First-principles data

With DFT-PBEsol, we obtain for SnSi5C6 (Cm) (-1.2% (001) biaxial strain) a mean electron effective mass of 0.30 electron masses. With rigid-ion Morse (force field), we obtain for BaCaZr2O6 (Imm2) (-2.25% [100] uniaxial strain) an energy relative to the unstrained cell of 5.067 meV/atom and a uniaxial stress, positive in tension of -5.157 GPa. With DFT (LDA), we obtain for GeSi5 (P3m1) a volume of 19.9 Å³ per atom. Calculations on lanthanum titanium trioxide (P3m1) (same cell size and shape as LaLuO3) with DFT-PBEsol yield a density of states within about 0.2 eV of the Fermi level of 0.632 states/eV per atom, a spin polarisation near the Fermi level of 90.88 % and a largest spin moment on one atom of 0.847 μB. In experiments on LaTiO3 (Pnma), the ordered moment is 0.57 μB (for Ti, at a low temperature, by neutron diffraction, on a powder). Calculations on M'-yttrium tantalate (P2/c) (+3% (100) biaxial strain) with HSE06@PBE yield a computed band gap of 5.96 eV. In experiments on YTaO4 (P2/c), the optical gap is 5.1 eV (at an unstated temperature, from absorption and luminescence, on a powder). With optB86b-vdW, we obtain for Fe2P-type Pt2Ge (P-62m) a density of states within about 0.2 eV of the Fermi level of 0.226 states/eV per atom. With revPBE, we obtain for Ba2RuNbO6 (Fm-3m) a density of states within about 0.2 eV of the Fermi level of 0.349 states/eV per atom, a spin polarisation near the Fermi level of -87.86 % and a largest spin moment on one atom of 0.738 μB. Calculations on TaMo5N6 (C2/m) with DFT (LDA) yield a lattice constant a of 14.70 Å, a lattice constant b of 2.835 Å, a lattice constant c of 5.645 Å, a density of 10.51 g/cm³, a mean distance to the nearest neighbour of 2.150 Å and a β of the conventional cell of 90.03 °. With PET-OMAD-S (machine-learned potential), we obtain for molybdenum antimonide (Im-3m) (+0.5% [111] uniaxial strain) a volume of 21.5 Å³ per atom. With GW (G0W0 from PBE), we obtain for ScGaN2 (R-3m) a computed band gap of 2.57 eV. Calculations on Si3GeO8 (R-3) with DFT-PBEsol yield a volume of 7.7 Å³ per atom. With LAK, we obtain for TaMoC2 (C2/m) (remark: doubtful: it includes the strain energy of another functional's geometry) a formation energy of -0.26 eV per atom. With PBE+D3, we obtain for InGaSSe (R3m) (+0.8% (0001) biaxial strain) an energy relative to the unstrained cell of 1.038 meV/atom and a mean in-plane stress, positive in tension of 0.792 GPa. Calculations on Al2AsSb (P3m1) (+3% uniaxial strain along [1-100]) with DFT-PBE yield a lowest optical phonon at the zone centre (negative if imaginary) of 48.27 cm⁻¹. With SCAN, we obtain for alpha-pentatantalum trisilicide a density of states within about 0.4 eV of the Fermi level of 0.348 states/eV per atom. Calculations on InGaSeTe (P-3m1) (+2% (0001) biaxial strain) with MACE-MPA-0+D3(BJ) (machine-learned potential) yield an energy relative to the unstrained cell of 4.431 meV/atom and a mean in-plane stress, positive in tension of 1.172 GPa.